MnC4H2N8·6H2O (P-1): theory against experiment

Volume: experiment: 9.39 Å³/atom (293 K, diffraction) | calculated: r2SCAN+rVV10 9.34 Å³/atom